| Crystal | Space group | Case | Functional | Calculated energy gap [eV] | measured |
|---|---|---|---|---|---|
| cubic LiMg2Pt | No. 225 | (110) slab, 6.8 Å film | WC | 0.0 | - |
| monoclinic ZrPtS2Se2 | No. 6 | nanosheet, 1 layer | HSE06@PBE | 1.2 | - |
| Ge2SSe | P21/m | sheet, 2 layers | optB88-vdW | 1.2 | bulk Ge2SSe (alloy, Pnma): band gap = 1.28 eV (optical absorption) |
| monoclinic InGaO3 | No. 12 | (100) slab, 6.4 Å film | DFT (PBE) | 2.0 | bulk InGaO3 (β-Ga2O3 type, C2/m): band gap = 3.3 eV (approximate) |
| 4H-SiC | No. 186 | (10-10) slab, 8.0 Å film, hydrogen-capped | HSE03 | 3.5 | bulk SiC (4H polytype, P63mc): band gap = 3.26 eV |
| VF4 | P21/c | sheet, 2 layers | r2SCAN+D3(BJ) | 1.2 | - |
| trigonal InGaSb2 | No. 156 | (11-20) slab, 6.8 Å film | PBEsol+D3 | 0.5 | bulk Ga0.5In0.5Sb (alloy, F-43m): band gap = 0.43 eV |
| orthorhombic tridymite (SiO2) | C2221 | (110) surface, 13.1 Å film | DFT (PBEsol) | 1.6 | SiO2 (P3221): optical gap = 8.5 eV (the onset of absorption, not the exciton's peak, at 80 K, by optical absorption, on a single crystal) |
| K3Li | Fm-3m | - | r2SCAN meta-GGA | 0.0 | - |
| wurtzite GaN | - | (10-10) slab, 8.3 Å film | DFT-LDA | 1.6 | bulk GaN (wurtzite, P63mc): band gap = 3.5 eV |
| monoclinic W2Mo2S5Se3 | No. 8 | nanosheet, 2 layers | r2SCAN+D3(BJ) | 1.3 | - |
| In2GaPAs2 | P3m1 | - | r2SCAN meta-GGA | 0.0 | - |
| orthorhombic Cd2ZnS2Se | No. 44 | (100) slab, 6.1 Å film | HSE06@PBE | 2.8 | - |
| SrSnP | - | thin (001)-oriented layer, about 9 Å thick (on the ordered crystal's own axes), with Pb for the outermost Sn | WC | 0.0 | - |
| monoclinic Sn2S3Se | No. 12 | - | r2SCAN+D3(BJ) | 1.2 | - |
| orthorhombic ZrP2 | No. 62 | (010) slab, 3.5 Å film | DFT (PBEsol) | 0.0 | - |